Computed values

PET-OMAD-S (machine-learned potential) predicts that CaF2 (Pnma) has a shear modulus (Hill average) of 31.70 GPa, a Young's modulus (Hill average) of 83.48 GPa, an energy relative to the fluorite structure of 42.59 meV/atom, a Poisson's ratio (Hill average) of 0.317, a longitudinal speed of sound in a polycrystal of 5.772 km/s and a transverse speed of sound in a polycrystal of 2.990 km/s. Experiment gives CaF2 (Fm-3m) a Young's modulus of 110.7 GPa (273.1 K, Hill average of single-crystal constants) and a transverse speed of sound of 3.68 km/s (273.1 K, Hill average of single-crystal constants). Experiment gives CaF2 (cubic, Fm-3m) a shear modulus of 42 GPa (polycrystal, 293 K) and a Poisson's ratio of 0.29 (polycrystal, 293 K). Experiment gives CaF2 (fluorite, Fm-3m) a longitudinal speed of sound of 6.68 km/s.
r2SCAN meta-GGA predicts that ordered Sc$_{0.25}$In$_{0.25}$Al$_{0.5}$N (Cm) has an electron effective mass of 0.63 electron masses.
HSE06 hybrid DFT predicts that L11 AgPt (R$\bar{3}$m) has a volume of 16 Å³ per atom.
r2SCAN meta-GGA gives ordered MgSe$_{0.5}$S$_{0.5}$ (P4/mmm) (superlattice with a 1 + 1 repeat) a mean lattice thermal conductivity at 300 K of 7.362 W/(m K), a lattice thermal conductivity across the c axis at 300 K of 7.716 W/(m K), a lattice thermal conductivity along the c axis at 300 K of 6.655 W/(m K) and a mean lattice thermal conductivity at 300 K with a single isotope of each element of 7.537 W/(m K).
LAK predicts that ZrVW4 (F-43m) has a volume of 18 Å³ per atom.
optB88-vdW predicts that TeCl3 (Cm) has a volume of 30 Å³ per atom.
HISS predicts that intermetallic CuPbBi (F$\bar{4}$3m) (under an applied pressure of 3 GPa) (remark: without LO-TO splitting) has a highest zone-center phonon of 112 cm⁻¹.
DFT (PBEsol) gives wurtzite beryllium oxide (P6$_3$mc) (+2% strain along the [11$\bar{2}$0] axis, no transverse cell relaxation) a calculated band gap of 7.3 eV. Experimentally, unstrained BeO (wurtzite, P63mc) has a band gap of 10.6 eV.
optB88-vdW predicts that intermetallic TiPd$_2$Cu (I4/mmm) has a density of states within about 0.2 eV of the Fermi level of 0.520 states/eV per atom and a mean Fermi velocity of 3.893 10⁵ m/s.
HISS gives InAl3N4 (Pmm2) a calculated band gap of 4.2 eV.
r2SCAN meta-GGA gives AlAs$_3$BGa (P3m1) (under an applied pressure of 5 GPa) a calculated band gap of 0.7 eV.
r2SCAN meta-GGA predicts that lithium indium oxide (I$\bar{4}$2d) has a static dielectric constant of 8.
rSCAN predicts that AlAsHNa (P6$_3$mc) has a calculated smallest direct gap of 3.089 eV.
PET-OMAD-S (machine-learned potential) predicts that ordered Hg$_{0.2}$Zn$_{0.8}$S$_{0.6}$Se$_{0.4}$ (R3m) has a lowest optical phonon at the zone centre (negative if imaginary) of 24.13 cm⁻¹.
DFT (PBEsol) predicts that intermetallic TaMoW$_3$ (I4mm) has a volume of 16 Å³ per atom.
DFT-LDA gives GeO$_4$PbZn (Pmc2$_1$) a calculated band gap of 0.0 eV.